DFT results

compound & symmetry & system & theory & result & lab value \\
\hline
krypton & Fm-3m & +1% biaxial strain parallel to (111) & mBEEF & CBM effective mass 0.54 m_e & unstrained Kr (solid, Fm-3m): electron mass = 0.5 m_e (from Wannier series of methyl iodide impurity, impurity absorption spectra) \\
UPb3 & P4/mmm & - & TM & theoretical bandgap energy 0.00 eV & UPb3 (Pm-3m): band gap = 0 eV (a metal, no gap) \\